Simulation summary

ZnSnN2 (zinc tin nitride) (No. 156) by PET-MAD-S 1.6+D3(BJ) (machine-learned potential) => volume 13 Å³/atom
HfZrSe4 (P-4m2) by DFT-LDA => volume 23 Å³/atom
ordered Ga0.5Al0.5N (No. 6) by PET-OMat-S (machine-learned potential) => volume 9 Å³/atom
Ga2AlN2Sb (No. 156) by PET-MAD-S 1.6 (machine-learned potential) => volume 16 Å³/atom
LaFeO3 (lanthanum ferrite) (No. 221) by PBE+U (remark: doubtful) => volume 12 Å³/atom [measured: LaFeO3 (Pnma): volume = 12.10 Å³/atom (50 K, diffraction)]
orthorhombic nickel germanide by SevenNet-0 (machine-learned potential) => volume 14 Å³/atom [measured: volume = 13.40 Å³/atom (diffraction)]
ordered InAs0.5Sb0.5 (No. 99), initial space group P4mm by PBE+rVV10L => volume 26 Å³/atom
W4MoCAs4 (No. 156), -2.25% biaxial strain parallel to (11-20) by GGA-PBE => volume 15 Å³/atom